First-principles data

Within r2SCAN meta-GGA, B2 RhY is found to have a cell parameter a of 3.416 angstrom. Experimentally, it has a = 3.41 Å (CsCl type, 298 K).

Within DFT (PBEsol), Ruddlesden-Popper Ca3Ti2O7 ((001) film at -2% biaxial strain, space group Cmc21, the ideal Ruddlesden-Popper cell's axes a ≤ b) (remark: not checked against measurements) is found to have an a-axis lattice constant of 3.750 angstrom, a unit-cell dimension b of 3.750 angstrom, a unit-cell dimension c of 19.654 angstrom, a volume per formula unit of 138.21 Å^3 and an average cation–anion–cation bond angle between linked octahedra of 154.9 °.

Within r2SCAN meta-GGA, PbZn$_{5}$La$_{2}$ in Cmcm, no. 63 (setting with a shortest and b longest) is found to have a cell parameter a of 4.543 angstrom, a unit cell dimension b of 16.864 angstrom and a cell length c of 9.166 angstrom. Experimentally, PbZn5La2 (Cmcm) has a = 4.555, b = 16.837, c = 9.172 Å (200 K, diffraction, on the paper's own axes).

Within r2SCAN meta-GGA, vacancy-compensated Be-doped Pca2₁ Hf$_{0.5}$Zr$_{0.5}$O$_{2}$, Be on 3.12% of cation sites and vacancies on 1.56% of O sites ((111)-oriented film at +2% biaxial strain, single Zr$_{16}$Hf$_{15}$BeO$_{63}$ special quasirandom structure) (remark: not checked against measurements) is found to have an a-axis lattice constant of 5.301 angstrom, a cell length b of 5.098 angstrom and a cell length c of 5.121 angstrom.

BeO in the wurtzite structure (no applied stress or strain) was studied in r2SCAN meta-GGA, where its a-axis lattice constant equals 2.691 angstrom and its cell length c equals 4.371 angstrom.

SnCuLu in P6$_{3}$mc, no. 186 was studied in r2SCAN meta-GGA, where its cell parameter a equals 4.457 angstrom and its cell length c equals 7.114 angstrom. Experimentally, it has a = 4.464, c = 7.09 Å (powder and single-crystal XRD).

Within r2SCAN meta-GGA, Gd-doped layered hexagonal Al$_{0.75}$Sc$_{0.25}$N (12.5% of cation sites, layers held flat) (unstressed, disorder represented by a single Al$_{30}$Sc$_{12}$Gd$_{6}$N$_{48}$ quasirandom cell) (remark: not checked against measurements) is found to have an a-axis lattice constant of 3.495 angstrom and a cell length c of 4.414 angstrom.

Within DFT-LDA, layered hexagonal (held flat) Al0.75Sc0.25N with Zn on 18.8% of the cation sites and compensating vacancies on 6.25% of the N sites (stress-free, one quasi-random Al27Sc12Zn9N45 cell) (remark: not checked against measurements) is found to have an a-axis lattice constant of 3.413 angstrom and a cell length c of 4.231 angstrom.

Within HSE06 hybrid DFT, GaN (wurtzite), Sc content 37.5% of cation sites (unstressed, disorder represented by a single Ga$_{30}$Sc$_{18}$N$_{48}$ quasirandom cell) is found to have an a-axis lattice constant of 3.318 angstrom and a cell length c of 5.206 angstrom.

Within r2SCAN meta-GGA, AlN:Ca,O (layered hexagonal, planarity enforced, Ca = 4.17% of cations, O = 4.17% of anions) (unstressed, disorder represented by a single Al$_{46}$Ca$_{2}$N$_{46}$O$_{2}$ quasirandom cell) (remark: not checked against measurements) is found to have an a-axis lattice constant of 3.312 angstrom and a cell length c of 4.199 angstrom.

Within DFT-LDA, an anatase cell of 8 TiO$_{2}$ units with boron replacing 1 of the titanium atoms and 1 H in the interstices (most stable arrangement identified, P1 cell fully relaxed at 0 GPa, ideal anatase axis convention with a ≤ b) (remark: not checked against measurements) is found to have an a-axis lattice constant of 3.734 angstrom, a unit-cell dimension b of 3.740 angstrom, a unit-cell dimension c of 9.451 angstrom, a volume per formula unit of 32.97 Å^3 and a largest absolute difference between a cell angle and 90° of 1.6 °.

vacancy-compensated Ba-doped Pca2₁ ZrO$_{2}$, Ba on 3.12% of cation sites and vacancies on 1.56% of O sites ((111)-oriented film at 0% biaxial strain, single Zr$_{31}$BaO$_{63}$ special quasirandom structure) was studied in r2SCAN meta-GGA (remark: not checked against measurements), where its a-axis lattice constant equals 5.307 angstrom, its cell length b equals 5.075 angstrom and its cell length c equals 5.122 angstrom.

Within DFT-LDA, polar orthorhombic (Pca2_1) ZrO$_{2}$, Al on 6.25% of cation sites, Y on 6.25% of cation sites, compensating O vacancies on 3.12% of O sites (unstressed, disorder represented by a single Zr$_{28}$Al$_{2}$Y$_{2}$O$_{62}$ quasirandom cell) (remark: not checked against measurements; a more distorted form of the stress-free polar phase is lower) is found to have an a-axis lattice constant of 5.213 angstrom, a cell length b of 5.027 angstrom and a cell length c of 5.037 angstrom.

Within DFT (PBEsol), polar orthorhombic ZrO$_{2}$ (space group 29) with a cation-site Si fraction of 3.12% (unstressed, disorder represented by a single Zr$_{31}$SiO$_{64}$ quasirandom cell) (remark: not checked against measurements) is found to have an a-axis lattice constant of 5.267 angstrom, a cell length b of 5.036 angstrom and a cell length c of 5.057 angstrom.

Within DFT-LDA, wurtzite ZnO with Be on 25% of the cation sites ((0001) film at -3% biaxial strain, one quasi-random Zn36Be12O48 cell) (remark: not checked against measurements) is found to have an a-axis lattice constant of 2.963 angstrom and a cell length c of 5.069 angstrom.

wurtzite AlN co-doped with B (16.7% of cation sites) and Y (16.7% of cation sites) (unstressed, disorder represented by a single Al$_{32}$B$_{8}$Y$_{8}$N$_{48}$ quasirandom cell) was studied in DFT (PBEsol) (remark: not checked against measurements), where its a-axis lattice constant equals 3.223 angstrom and its cell length c equals 4.863 angstrom.

Within DFT (PBEsol), TiO$_{2}$ (rutile) ((101) film coherently strained to MoO$_{2}$, space group P1, axes of the ideal rutile cell) (remark: not checked against measurements) is found to have an a-axis lattice constant of 4.646 angstrom, a unit-cell dimension b of 4.846 angstrom, a unit-cell dimension c of 2.913 angstrom, a volume per formula unit of 32.76 Å^3 and a largest absolute difference between a cell angle and 90° of 2.3 °.

koutekite (Cu$_{5}$As$_{2}$) (c < a < b setting) was studied in r2SCAN meta-GGA, where its cell parameter a equals 5.937 angstrom, its unit cell dimension b equals 11.464 angstrom and its cell length c equals 5.521 angstrom. In experiments on it, a = 5.977, b = 11.577, c = 5.491 Å (diffraction, on the paper's own axes).

wurtzite AlN co-doped with Ca (12.5% of cation sites) and Ti (12.5% of cation sites) (unstressed, disorder represented by a single Al$_{36}$Ca$_{6}$Ti$_{6}$N$_{48}$ quasirandom cell) was studied in DFT-LDA (remark: not checked against measurements), where its a-axis lattice constant equals 3.201 angstrom and its cell length c equals 4.998 angstrom.

wurtzite-type GaN with scandium on 25% of the cation sites, segregated to every second (0001) plane (fully relaxed Ga$_{36}$Sc$_{12}$N$_{48}$ supercell) was studied in HSE06 hybrid DFT, where its a-axis lattice constant equals 3.270 angstrom and its cell length c equals 5.223 angstrom.

Within DFT (PBEsol), rock salt Al0.67Sc0.33N with Be on 2.08% of the cation sites and O on 2.08% of the anion sites (stress-free, one quasi-random Al31Sc16BeN47O cell) (remark: not checked against measurements) is found to have an a-axis lattice constant of 4.209 angstrom.

Within DFT (PBEsol), wurtzite Al0.75Sc0.25N with Mg on 8.33% of the cation sites and Si on 8.33% of the cation sites (stress-free, one quasi-random Al28Sc12Si4Mg4N48 cell) (remark: not checked against measurements) is found to have an a-axis lattice constant of 3.236 angstrom and a cell length c of 4.979 angstrom.

polar orthorhombic (Pca21) ZrO2 with uncompensated vacancies on 4.69% of the O sites (stress-free, Zr32O61 cell) was studied in DFT-LDA (remark: not checked against measurements), where its a-axis lattice constant equals 5.212 angstrom, its cell length b equals 5.019 angstrom and its cell length c equals 4.996 angstrom.

GaN (wurtzite), La content 8.33% of cation sites ((0001)-oriented film at +1% biaxial strain, single Ga$_{44}$La$_{4}$N$_{48}$ special quasirandom structure) was studied in DFT-LDA (remark: not checked against measurements), where its a-axis lattice constant equals 3.255 angstrom and its cell length c equals 5.175 angstrom.